Within PBEsol, Al$_3$CuAg (space group P3m1) (-2.4% biaxial strain parallel to (0001), zero out-of-plane strain) is found to have a mean density of states in a window of roughly ±0.4 eV centred on E$_F$ of 0.262 states/eV per atom, a strain energy E$_s$ of 14.76 meV per atom and a mean in-plane normal stress in the tension-positive convention of -6.512 GPa.

SnSi$_5$C$_4$Ge$_2$ (space group P3m1) (-1.5% [1$\bar{1}$00] uniaxial strain, lateral dimensions fixed) was studied in PBE, where its mean density of states in a window of roughly ±0.4 eV centred on E$_F$ equals 0.170 states/eV per atom.

MnFe4Ni11 (space group Cm) was studied in PBE, where its mean density of states in a window of roughly ±0.4 eV centred on E$_F$ equals 1.003 states/eV per atom, its spin polarisation near the Fermi level equals -46.41 % and its highest spin moment of any atom equals 3.050 Bohr magnetons.

Within PBEsol, Co$_7$Fe$_3$Mn$_2$ (space group Fmmm) (remark: doubtful) is found to have a mean density of states in a window of roughly ±0.4 eV centred on E$_F$ of 1.365 states/eV per atom, a spin polarisation near the Fermi level of -11.98 % and a highest spin moment of any atom of 2.281 Bohr magnetons.

Within PBEsol, TiTa$_2$C$_3$ (space group C2/m) (uniaxial [100] strain of -1.5%) is found to have a mean density of states in a window of roughly ±0.4 eV centred on E$_F$ of 0.297 states/eV per atom, a strain energy E$_s$ of 4.666 meV per atom and a uniaxial tensile stress (negative in compression) of -9.649 GPa.

m-Ni$_4$B$_3$ was studied in r2SCAN, where its mean density of states in a window of roughly ±0.4 eV centred on E$_F$ equals 0.413 states/eV per atom.

scheelite-type potassium tetraoxoruthenate(VII) (+4.5% (110) biaxial strain) was studied in PBEsol (remark: doubtful: the average over energy may be far from the value at the Fermi level itself, and can even change the other way), where its mean density of states in a window of roughly ±0.4 eV centred on E$_F$ equals 0.542 states/eV per atom and its spin polarisation near the Fermi level equals 56.16 %.

In the lab, unstrained Fe2PO5 (Pnma) shows an ordered moment of 4.22 μB (for Fe, the larger of two iron sites, at 12.1 K). β-Fe$_2$PO$_5$ (uniaxial [110] strain of +0.5%) was studied in PBEsol, where its mean density of states in a window of roughly ±0.4 eV centred on E$_F$ equals 0.529 states/eV per atom, its highest spin moment of any atom equals 3.542 Bohr magnetons, its strain energy E$_s$ equals 0.179 meV per atom and its uniaxial tensile stress (negative in compression) equals 0.879 GPa.

In$_8$AuCuMn$_2$ (space group P422) (uniaxial [110] strain of +2%) was studied in PBEsol, where its mean density of states in a window of roughly ±0.4 eV centred on E$_F$ equals 0.555 states/eV per atom, its spin polarisation near the Fermi level equals 1.57 % and its highest spin moment of any atom equals 3.281 Bohr magnetons.

Experiment gives unstrained Mn0.50Zn0.50 (alloy, β1, CsCl type, Pm-3m) an ordered moment of 3.4 μB (for Mn, canted, total Mn moment, neutron diffraction). Within r2SCAN, B2 ZnMn (space group Pm$\bar{3}$m) (+0.8% (001) biaxial strain) is found to have a mean density of states in a window of roughly ±0.4 eV centred on E$_F$ of 0.392 states/eV per atom, a highest spin moment of any atom of 3.827 Bohr magnetons, a strain energy E$_s$ of 0.087 meV per atom and a mean in-plane normal stress in the tension-positive convention of 0.208 GPa.

Mo$_2$W$_3$Si$_{10}$ (space group Fmmm) was studied in PBEsol, where its mean density of states in a window of roughly ±0.4 eV centred on E$_F$ equals 0.122 states/eV per atom.

Within PBEsol, FeCdSTe (space group Pmmm) is found to have a mean density of states in a window of roughly ±0.4 eV centred on E$_F$ of 0.905 states/eV per atom and a highest spin moment of any atom of 2.943 Bohr magnetons.